Within LDA, orthorhombic TiSiO$_{4}$ [Cmmm] (+3% biaxial strain in the (001) plane) (remark: doubtful) is found to have a lowest optical phonon at the zone centre (negative if imaginary) of -67.59 cm⁻¹. α-CsPbBr$_{3}$ (+3.6% shear strain between [001] and [110]) was studied in CHGNet 0.3.0 (machine-learned potential) (remark: doubtful: a reported test of magnetic order or of stability may not show what is said of it), where its lowest optical phonon at the zone centre (negative if imaginary) equals -31.24 cm⁻¹. tetragonal ordered Sc$_{0.5}$Al$_{0.5}$N [P4/mmm] (+1.5% shear strain between [100] and [001]) was studied in PBEsol, where its lowest optical phonon at the zone centre (negative if imaginary) equals 188.6 cm⁻¹. Within PET-OMat-S (machine-learned potential), rhombohedral ReMnPt$_{4}$Ga$_{2}$ [R$\bar{3}$m] is found to have a lowest optical phonon at the zone centre (negative if imaginary) of 33.26 cm⁻¹. rhombohedral WS$_{2}$ (+1.6% uniaxial strain along [11-20], other dimensions held) was studied in PBE+D3(BJ), where its lowest optical phonon at the zone centre (negative if imaginary) equals 292.2 cm⁻¹, its mean electronic relative permittivity equals 11.83 and its long-wavelength refractive index (mean over directions) equals 3.439. Experimentally, unstrained WS2 (3R, R3m) has an electronic permittivity of 6.8 (along c, from reflectance at 0.83 um, at liquid-nitrogen temperature). Experimentally, unstrained WS2 (P63/mmc) has a refractive index of 3.75 (at 1550 nm, in the basal plane, spectroscopic ellipsometry). Within PET-MAD-S 1.6 (machine-learned potential), tetragonal ordered Cd$_{0.5}$Zn$_{0.5}$Se [P$\bar{4}$m2] is found to have a lowest optical phonon at the zone centre (negative if imaginary) of 55.61 cm⁻¹. Within PET-OMat-S (machine-learned potential), tetragonal Ca$_{2}$AsVO$_{6}$ [I4/m] is found to have a lowest optical phonon at the zone centre (negative if imaginary) of -121.0 cm⁻¹. Within PBEsol, xenotime YPO$_{4}$ (+2.25% shear strain between [100] and [001]) is found to have a lowest optical phonon at the zone centre (negative if imaginary) of 110.8 cm⁻¹. cubic LaRh$_{3}$B [Pm$\bar{3}$m] was studied in r2SCAN, where its lowest optical phonon at the zone centre (negative if imaginary) equals 92.33 cm⁻¹. Within optB88-vdW, rhombohedral ZnGeN$_{2}$ [R3m] (on the lattice of ZnSiN2) is found to have a lowest optical phonon at the zone centre (negative if imaginary) of 104.3 cm⁻¹. rhombohedral AuCu$_{3}$O$_{2}$ [R$\bar{3}$m] was studied in SevenNet-l3i5 (machine-learned potential), where its lowest optical phonon at the zone centre (negative if imaginary) equals 57.45 cm⁻¹. Within SevenNet-0 (machine-learned potential), TaVN2 [P-6] is found to have a lowest optical phonon at the zone centre (negative if imaginary) of 62.45 cm⁻¹. Within PBEsol, delafossite ScCuO2 [R-3m] (at 3 GPa) is found to have a lowest optical phonon at the zone centre (negative if imaginary) of 131.6 cm⁻¹, a mean electronic relative permittivity of 6.125, a long-wavelength refractive index (mean over directions) of 2.475 and a birefringence (extraordinary less ordinary index) of -0.169. 2H-LiNbS$_{2}$ (-3.6% uniaxial strain along [11-20], other dimensions held) was studied in PBEsol, where its lowest optical phonon at the zone centre (negative if imaginary) equals 64.95 cm⁻¹. Within PET-MAD-S 1.6 (machine-learned potential), rhombohedral ordered In$_{0.4}$Ga$_{0.2}$Al$_{0.4}$Sb [R3m] is found to have a lowest optical phonon at the zone centre (negative if imaginary) of 28.17 cm⁻¹. Within PBE, tetragonal ordered InAs$_{0.5}$Sb$_{0.5}$ [P$\bar{4}$m2] (on the lattice of In2PSb) is found to have a lowest optical phonon at the zone centre (negative if imaginary) of 36.17 cm⁻¹.